Computed values

When tetragonal RuFe2Ni in #123 is calculated with LDA (remark: doubtful: it includes the strain energy of another functional's geometry), the ΔH_f is 0.28 eV per atom.
When CdHgZnTe3 in Imm2 is calculated with r²SCAN, the cell volume per atom is 33.0 Å³/atom.
When substitutional Mg (Mg(In)) in body-centered tetragonal In (1-in-27 replacement) is calculated with r²SCAN, the avg. dopant–NN distance (12 neighbors) is 3.299 Å and the change in cell volume per atom is -0.818 %.
In experiments on GeSe (Pnma), a = 10.818, b = 3.833, c = 4.388 Å (powder XRD, on the paper's own axes) and the density is 5.6 g/cm³. When orthorhombic GeSe is calculated with rVV10, the lattice constant a is 11.27 Å, the unit-cell parameter b is 3.945 Å, the lattice parameter c is 4.511 Å, the density is 5.020 g cm⁻³, the ⟨d_NN⟩ is 2.617 Å and the mean layer spacing is 5.636 Å.
We ran HSEsol on cubic Li4Zn4As3P in #215 and found that its computed E_gap is 1.46 eV.
We ran r²SCAN on B at the C position (B(C)) (site 1 of 6) in trigonal SnSi5C6 in #156 (1-in-18 replacement) (remark: doubtful) and found that its net μ_spin per cell is 0.202 Bohr magnetons and its maximum local spin moment is 0.038 Bohr magnetons.
When a (100)-oriented orthorhombic ordered W0.5Mo0.5N surface in #44 (d_slab = 5.7 Å) is calculated with GGA-PBE, the γ_surf is 1.75 J/m².
We ran PBE+D3(BJ) on a sheet of Janus PtSSe in P3m1 (5 layers) and found that its cleavage energy E_cl is 0.76 J/m².
When neutral interstitial Cu (Cu(i)) in beta-PbO (Pb-rich case, periodic cell with 32 atoms) is calculated with LDA (remark: doubtful: it includes the strain energy of another functional's geometry), the formation enthalpy is 1.92 eV.
We ran GGA-PBEsol on a (111)-oriented cubic Co3Fe surface in #221 (d_slab = 4.0 Å) and found that its E_vac − E_F is 4.97 eV.
We ran r2SCAN0 on rhombohedral Sc2AlGaO6 in #146 (remark: doubtful: it includes the strain energy of another functional's geometry) and found that its ΔE_mix vs. R32 ScGaO3 and R32 ScAlO3 is -2.117 meV/atom.
We ran GGA-PBEsol on neutral interstitial Li (Li(i)) in rhombohedral Ga2NP in #160 (28-atom supercell, referenced to the pure elements) and found that its formation enthalpy is 0.25 eV.